DFT results

HgAl2O4 (Fd-3m) by DFT (PBE) → formation enthalpy -2.1 eV/atom
Eu3Ga4Si2 (P-62m) by r2SCAN meta-GGA → formation enthalpy -0.7 eV/atom
LaNiSb (P6_3/mmc) by r2SCAN meta-GGA → V/N 24 Å^3/atom
Sc8Ru (P-62m) by DFT (PBEsol) → density 3.91 g/cm^3, density of states at the Fermi level 1.11 per eV per atom
LaPdSb (P6_3mc) by the RPA on formation and cohesion (on PBEsol's orbitals) → random-phase-approximation (RPA) formation energy -1.21 eV/atom
tetragonal silicon disulfide by r²SCANh → calculated E_gap 4.2 eV
aluminum metaphosphate (AlP3O9) (R32), start: r²SCAN by G0W0 from r²SCAN → lowest direct E_g^QP (G0W0 from r2SCAN) 10.10 eV, minimum direct gap minus fundamental gap from G0W0 on top of r2SCAN 0.00 eV
LiNi2CrO4 (Imma) by r²SCAN+U → formation enthalpy -1.8 eV/atom
potassium hydrogen sulfide (KHS) (P2_1/m) by r2SCAN meta-GGA → V/N 23 Å^3/atom
MgIn3 (Pm-3m) by the RPA on formation and cohesion (on PBEsol's orbitals) → cohesive energy E_coh from ACFDT-RPA 2.17 eV/atom
RbCrCl3 (Cc) by r²SCAN+U → max. AM spin splitting 0.18 eV, average altermagnetic spin splitting 0.063 eV, energy gain of the most stable altermagnetic configuration over the lowest non-altermagnetic one 13.9 meV per magnetic atom
ScAlSe3 (R3c) by HSE06 hybrid DFT → calculated minimum direct band gap 2.38 eV
PaGe2Si (P4/mmm) by r2SCAN meta-GGA → density of states at the Fermi level 0.596 per eV per atom
Sc2InCl5F2 (C2/m) by r²SCAN+rVV10 → rigidity modulus 12 GPa, E 30 GPa
LiLa(CO3)2 (C2/c) by r²SCAN+rVV10 → magnetic moment 0.0 μB/atom
NaZnAs (P4/nmm) by r2SCAN meta-GGA → density 4.48 g/cm^3, formation energy ΔE_cp relative to the most competing phases -94 meV atom⁻¹, cohesive energy E_c 2.35 eV/atom
EuHgSn (P63mc) by r²SCAN+rVV10 → density 9.68 g/cm^3, formation energy ΔE_cp relative to the most competing phases -55 meV atom⁻¹, cohesive energy E_c 2.89 eV/atom, density of states at the Fermi level 0.14 per eV per atom
Hf(SO3)2 (P2_1/c) by HSE06 hybrid DFT → calculated minimum direct band gap 5.48 eV
NaFeO2 (Pna21) by PBE+U → magnetic moment 0.0 μB/atom; vs lab value: NaFeO2 (R-3m): saturation moment per atom 1.25 μB (in a saturating field, pulsed-field magnetization to 25 T)
SrPtGeSb2 (I4mm) by r²SCANh → calculated E_gap 0.0 eV
NaAg(CN)2 (P6_3/mmc) by r2SCAN meta-GGA → V/N 17 Å^3/atom; vs lab value: NaAg(CN)2 (C2/c): volume 17.61 Å³/atom (diffraction)
Sc3V2F15 (Pmm2) by r²SCAN+U → magnetic moment 0.0 μB/atom
CoInGaO4 (R3m) by r²SCAN+U → maximum on-site magnetic moment 2.50 μB, saturation magnetic polarisation J_s 0.00 T, ferromagnetic stabilization energy relative to the lowest competing magnetic order -38 meV per magnetic atom
MnSbO4 (Cmmm) by HSE06 hybrid DFT → calculated E_gap 3.4 eV